Simulation summary

At the DFT-PBEsol level, AlAsBN [R3m] shows a minimum optical phonon frequency ω_min at the Γ point (imaginary modes negative) of 151.5 cm-1, an average lattice thermal conductivity at 300 K of 131.8 W/m·K, a lattice thermal conductivity κ⊥ (normal to c) at 300 K of 154.4 W/m·K, a phonon thermal conductivity along the c-axis at 300 K of 86.71 W/m·K and a Tr(κL)/3 at 300 K with zero isotopic mass variance of 133.1 W/m·K.
At the DFT (LDA) level, AuGeLa [P6_3mc] (-1.5% (0001) biaxial strain) shows an average volume per atom of 22.3 Å^3/atom. Experimentally, unstrained AuGeLa (P63mc) has a volume of 23.45 Å³/atom (diffraction).
According to PET-OMAD-S (machine-learned potential), α-MgH2 [P42/mnm] has a bulk modulus B of 53 GPa. As measured, it has a bulk modulus of 45 GPa (TiO2 type).
According to DFT-PBEsol, NiAs-type nickel(II) sulfide has a density of electronic states g(E) within roughly 0.2 eV on either side of the Fermi level of 0.621 states/eV per atom, an average vF of 3.549 10⁵ m/s, a modulus of rigidity (Hill average) of 22.66 GPa, a Hill Young's modulus EH of 64.92 GPa, a C11 of 207.1 GPa and a C12 of 156.1 GPa.
At the PBEsol+D3 level, zinc blende cadmium sulfide [F-43m] (+1.2% (001) biaxial strain) shows a me* of 0.12 m_0. Experimentally, unstrained CdS (wurtzite, P63mc) has an electron mass of 0.205 m_e (single crystal, exciton magneto-absorption).
According to DFT-PBEsol, zinc blende gallium arsenide [F-43m] (biaxially strained by -3% in the (001) plane, cell otherwise fixed) has an E_strained − E_unstrained of 23.36 meV per atom and a mean biaxial stress (tension positive) of -5.591 GPa.
At the DFT-PBEsol level, Cd2O6SnTi [R3] shows a formation enthalpy of -1.92 eV atom⁻¹.
At the DFT-PBE level, osbornite (titanium nitride) shows a density of electronic states g(E) within roughly 0.2 eV on either side of the Fermi level of 0.429 states/eV per atom, an average vF of 6.954 10⁵ m/s, an unscreened plasma energy averaged over polarisation directions of 7.655 eV and a (ρλ)_avg over directions of 6.054 10⁻¹⁶ Ω m². As measured, it has a plasma energy of 7 eV.
At the DFT-PBE level, cubic gallium antimonide (-2% (001) biaxial strain) shows an E_strained − E_unstrained of 6.064 meV per atom and a mean biaxial stress (tension positive) of -1.671 GPa.
According to DFT-PBEsol, sodium indate (NaInO2) [R-3m] (uniaxial strain ∥ [0001]: -2.25%) has a transverse sound velocity vt of the polycrystalline aggregate of 3.295 km s⁻¹ and a Debye temperature ΘD from the average sound velocity of 473.1 K.
At the bond-order (force field) level, zinc blende ZnTe (uniaxially strained by +3% along [111], zero transverse strain) shows an E_strained − E_unstrained of 6.581 meV per atom and a σ (uniaxial, tension positive) of 2.436 GPa.
At the DFT-r2SCAN level, CMoV [P3m1] (at the lattice parameters of TaVC) shows a C13 of 85.16 GPa, a C33 of 342.2 GPa, a C44 of 92.67 GPa, an unscreened plasma energy averaged over polarisation directions of 4.991 eV, an unscreened plasma energy in the basal plane of 4.764 eV and an intraband plasma frequency ωp (E ∥ c) of 5.416 eV.